Calculated properties

Compound  Symmetry  System  Theory  Remark  Result  experimental value
BaTi2O5  Pnma  +1.5% biaxial strain in the (100) plane, other dimensions held  DFT-PBEsol  -  hole effective mass m_h* harmonically averaged over directions 6.205 mₑ; E(ε) − E(0) 5.037 meV atom⁻¹; avg. in-plane stress (+ = tension) 4.223 GPa  -
C5H4F2OS2  C2/c  -  r2SCAN+D3(BJ)  -  mean atomic volume 13 Å^3/atom  -
PdWV6  I4/mmm  -  SevenNet-0 (machine-learned potential)  -  bulk modulus K 199 GPa  -
Ti4Mo3  Cm  -  DFT (r2SCAN)  -  near-Fermi-level density of states (DOS, window half-width ≈ 0.2 eV) 1.084 states/eV per atom  -
TaSiAs  P3_112  -  rev-vdW-DF2  -  formation energy per atom -0.2 eV atom⁻¹  -
Cu2InAlO4  P2/m  +1% biaxial strain in the (100) plane, other dimensions held  PBEsol+U  doubtful  hole effective mass m_h* harmonically averaged over directions 1.332 mₑ  -
Hf3SiO  Cmcm  at 3 GPa  DFT-PBEsol  -  near-Fermi-level density of states (DOS, window half-width ≈ 0.2 eV) 0.306 states/eV per atom  -
Zn6NiIrBa2  R-3m  -1% uniaxial strain along [1-100]  DFT (r2SCAN)  -  mean atomic volume 21 Å^3/atom  -
Al2Ni3PdZr2  P3m1  -  DFT (r2SCAN)  -  a-axis lattice constant 4.121 Å; cell parameter along the c axis 8.242 Å; mass density 7.110 g/cm³; average nearest-neighbor distance ⟨d_NN⟩ 2.516 Å  -
MgHg2ZnTe4  P-4m2  -0.5% uniaxial strain along [001]  hybrid DFT (HSE06)  -  a-axis lattice constant 4.559 Å; cell parameter along the c axis 12.79 Å; mass density 6.255 g/cm³; average nearest-neighbor distance ⟨d_NN⟩ 2.762 Å; minimum first-shell distance around Hg 2.830 Å; distance from Hg to its farthest first-shell neighbor 2.832 Å  -
ZnCu3Mg2S6  P2/m  -  PET-OMAD-S (machine-learned potential)  -  lowest optical phonon frequency at Γ (imaginary shown as negative) -25.61 1/cm  -
L-Ta3LiO8  -  -  DFT-PBEsol  doubtful: two programs disagree under PBEsol  hole effective mass m_h* harmonically averaged over directions 2.149 mₑ  -
C10H18Br2N4S2Sn  P-1  at 1 GPa  optB88-vdW  -  calculated band gap E_g 3.4 eV  -
Gd2BaSe3  C2/m  +1.6% biaxial strain in the (100) plane  DFT (r2SCAN)  -  mean atomic volume 28 Å^3/atom  -
Sc2MnNi3  Cmmm  +1.6% uniaxial strain along [001], other dimensions held  DFT (r2SCAN)  -  magnetic moment per atom 0.7 μ_B/atom  -
Ag2KPO4  I-42m  -  TASK  -  calculated band gap E_g 2.3 eV  -
Ga3U  Pm-3m  -  hybrid DFT (HSE06)  -  calculated band gap E_g 0.0 eV  band gap = 0 eV (a metal, no gap)
SiHBr3  P6_3  at 2 GPa  r2SCAN+D3(BJ)  -  calculated E_g^dir 5.007 eV  -
SnAuBa  P-6m2  -  DFT-PBEsol  -  elastic stiffness constant C13 36.42 GPa; elastic stiffness constant C33 33.35 GPa; elastic stiffness constant C44 25.67 GPa; Poisson's ratio (Voigt–Reuss–Hill average) 0.295; longitudinal wave speed c_L in a polycrystal 2.856 km s⁻¹; aggregate shear-wave velocity V_S 1.540 km s⁻¹  -
InAu2Ni2Pd  P3m1  -  DFT-PBEsol  -  calculated band gap E_g 0.0 eV  -
NiPdFeV  P2/m  -  DFT-PBEsol  -  mean atomic volume 12 Å^3/atom  -
Zn3MgSe4  P-43m  on the lattice of MgZn3Po4  r2SCAN+SOC  -  effective mass of electrons 0.09 mₑ  -
RuZrSi  P2_1/m  -  r2SCAN+SOC  doubtful: it includes the strain energy of another functional's geometry  formation energy per atom -0.9 eV atom⁻¹  -
C52H32N6  P-1  at 1 GPa  HSE06+D3(BJ)  doubtful: the cell isn't fully relaxed  calculated band gap E_g 2.3 eV  -
AlAgSiS4  C2  -  hybrid DFT (HSE06)  -  mean distance d_avg of the 4 nearest atoms from the Si site 2.138 Å  -
GeSb  Pmna  on the lattice of SnSb  N12  doubtful  near-Fermi-level density of states (DOS, window half-width ≈ 0.4 eV) 0.537 states/eV per atom  -
Se  Cmcm  -  r2SCAN+rVV10  -  mean atomic volume 29 Å^3/atom  Se (P21/c): volume = 29.25 Å³/atom (150 K, diffraction)
HgMgCd4Se4Te2  Pmm2  at 6 GPa  DFT (LDA)  -  calculated band gap E_g 0.4 eV  -
FeGe2  P4/mmm  spins alternating (110) planes  MS0  -  mean atomic volume 14 Å^3/atom  -
Co4Pt5Cu  P4/mmm  -  DFT (r2SCAN)  -  calculated band gap E_g 0.0 eV  -
PbZn4Te5  R-3m  -  PET-OMAD-S (machine-learned potential)  -  lowest optical phonon frequency at Γ (imaginary shown as negative) -29.63 1/cm  -
3R-WS2  -  +1.5% uniaxial strain along [1-100], other dimensions held  M06-2X  -  calculated band gap E_g 3.6 eV  unstrained WS2 (3R, R3m): optical gap = 2.07 eV